## PdAuSn8 in C222, at 4 GPa
r2SCAN results
remark: doubtful
DOS at EF: 0.389 states/eV per atom

## beta-quartz germanium dioxide in P6_222, No. 180
PBE results
calculated minimum direct band gap: 3.219 eV
observed: GeO2 (rutile, P42/mnm): band gap = 4.68 eV (10 K, optical absorption)

## La2FeAlO6 in R-3, +1.5% biaxial strain in the (0001) plane
PBEsol results
strain perpendicular to the (0001) plane: 0.128 %

## CdAl2CGe in P3m1, on the lattice of MgAl2CGe
PBE results
average DOS within approximately ±0.2 eV of the Fermi level: 0.218 states/eV per atom

## AgCuAl2 in P-6m2, No. 187
r2SCAN results
average DOS within approximately ±0.2 eV of the Fermi level: 0.223 states/eV per atom

## ordered InTe0.25Se0.25S0.5 in Pm, No. 6, -0.75% biaxial strain parallel to (001)
HSE06@PBE results
calculated electronic band gap: 0.91 eV

## Mo3Ni in Pm-3m, No. 221
PW91 results
bulk modulus B: 240 GPa

## ordered Hf0.25Zr0.5Ti0.25O2 in Cmm2, No. 35
GW (G₀W₀@PBEsol) results
calculated minimum direct band gap: 4.344 eV